Calculated properties

AsCl$_3$ in P2$_1$2$_1$2$_1$ by HSE06+D3 -> calculated band gap 5.0 eV
CuFeO(PO$_4$) in Pnma by DFT (r2SCAN) -> calculated band gap 1.4 eV
Ti-Ta compound TiTa$_4$ in C2/m by DFT (r2SCAN) -> calculated band gap 0.0 eV
indium aluminum arsenide InAl$_2$As$_3$ in Cc by r2SCAN+rVV10 -> calculated band gap 1.7 eV
KMgPO$_4$·6H$_2$O in Pmn2$_1$ by hybrid DFT (HSE06) -> calculated band gap 6.6 eV
AlAsSe$_3$ in Cmc2$_1$ by G0W0 with spin-orbit coupling -> calculated band gap 1.5 eV
strontium gold selenide SrAu$_2$Se$_2$ in I4$_1$/amd by hybrid DFT (HSE06) -> calculated band gap 2.3 eV
calcium bismuth indium oxide Ca$_2$BiInO$_6$ in R3 by hybrid DFT (HSE06) -> calculated band gap 2.5 eV
rubidium thallium fluoride Rb$_3$TlF$_6$ in I4/mmm by DFT (r2SCAN) -> calculated band gap 3.7 eV
magnesium zirconium fluoride MgZrF$_6$ in Fm-3m by hybrid DFT (HSE06) -> calculated band gap 9.2 eV
Fe3Al4 in I4/mmm by DFT (r2SCAN) -> calculated band gap 0.0 eV
barium bismuth niobium oxide Ba$_2$BiNbO$_6$ in R-3 by G0W0 with spin-orbit coupling -> calculated band gap 3.1 eV; vs measured: Ba2BiNbO6 (double perovskite, R-3): band gap 2.8 eV (film, 300 K, UV-vis-NIR absorption)
CaSnO3 in Pnma, start: r²SCAN by GW (G0W0 from r2SCAN) -> calculated band gap 4.8 eV; vs measured: band gap 4.4 eV (powder, diffuse reflectance)
CdI2-type SiS$_2$ by hybrid DFT (HSE06) -> calculated band gap 2.2 eV
copper cadmium aluminum telluride CuCd$_2$AlTe$_4$ in I-42m by r2SCAN+rVV10 -> calculated band gap 1.3 eV
lanthanum iridium germanide La$_2$IrGe$_3$ in P6/mmm by DFT (r2SCAN) -> calculated band gap 0.0 eV